{"compound": "lanthanum orthotantalate", "space_group": "C2/c", "method": "r²SCAN", "V/N [Å^3/atom]": 13.8, "measured": "LaTaO4 (Cmc21): volume 13.63 Å³/atom (diffraction)"}
{"compound": "ZnBe2O3", "space_group": "Cmc21", "method": "r²SCAN", "modulus of rigidity (G) [GPa]": 110, "elastic modulus [GPa]": 279}
{"compound": "GaZnAgCs3Sb3", "space_group": "P2_1/m", "system": "spin polarization neglected", "method": "HSE06+D3", "formation energy per atom [eV per atom]": -0.41}
{"compound": "CaRe4BeB3", "space_group": "P2", "method": "r²SCAN", "formation energy per atom [eV per atom]": -0.25}